Calculated properties

When NiPdGe (space group #129) is calculated with SevenNet-l3i5 (machine-learned potential), the heat of formation is -0.5 eV per atom.
When CuCo (space group #10) is calculated with PBE (remark: doubtful: it includes the strain energy of another functional's geometry), the heat of formation is 0.2 eV per atom.
When Al3GaInP2As3 (space group #8) is calculated with PBE+D3(BJ) (remark: doubtful: it includes the strain energy of another functional's geometry), the heat of formation is -0.4 eV per atom.
We ran SevenNet-l3i5 (machine-learned potential) on dilithium cuprate (space group #71) and found that its heat of formation is -1.4 eV per atom. In experiments on Li2CuO2 (Immm), the formation enthalpy is -778.2 kJ/mol (powder, 298 K, oxide melt drop solution calorimetry).
When ZnMgCl4 (space group #12) is calculated with LDA (remark: doubtful: it includes the strain energy of another functional's geometry), the heat of formation is -1.7 eV per atom.
We ran LDA on KCs5Cl6 (space group #12) and found that its heat of formation is -2.1 eV per atom.
When GaAlNAs (space group R3m) is calculated with PBE+D3 (remark: doubtful: it includes the strain energy of another functional's geometry), the heat of formation is -0.3 eV per atom.
We ran PBE on Sn2Cu2AuPd (space group #107) and found that its heat of formation is -0.2 eV per atom.
When Cd2Cs2I5Br (space group #139) is calculated with WC (remark: doubtful: it includes the strain energy of another functional's geometry), the heat of formation is -1.1 eV per atom.
We ran PBE+D3(BJ) on cadmium monoxide (space group #216) (remark: doubtful: it includes the strain energy of another functional's geometry) and found that its heat of formation is -1.0 eV per atom. Measurements on CdO (monteponite, Fm-3m) find a formation enthalpy of -61.7 kcal/mol (298 K).
When RbKRe4As4 (space group C2/m) is calculated with LDA, the heat of formation is -0.1 eV per atom.
We ran PET-MAD-S 1.6+D3(BJ) (machine-learned potential) on an isolated sheet of Hf3S4Se2 (space group #12) (thickness 1 layer) and found that its heat of formation is -1.7 eV per atom.
We ran r²SCAN on Al8Te3Se3S2 (space group #6) (remark: doubtful: it includes the strain energy of another functional's geometry) and found that its heat of formation is -0.7 eV per atom.
We ran PET-OMAD-S+D3(BJ) (machine-learned potential) on an isolated sheet of GeAsSe (space group #52) (thickness 1 layer) and found that its heat of formation is 0.0 eV per atom.
When technetium(IV) oxide (space group #14) is calculated with PBEsol, the heat of formation is -1.6 eV per atom. Measurements on TcO2 (P21/c) find a formation enthalpy of -434.3 kJ/mol (298 K).
We ran PBE on Au4N3BrCl2 (space group C2) and found that its heat of formation is 0.8 eV per atom.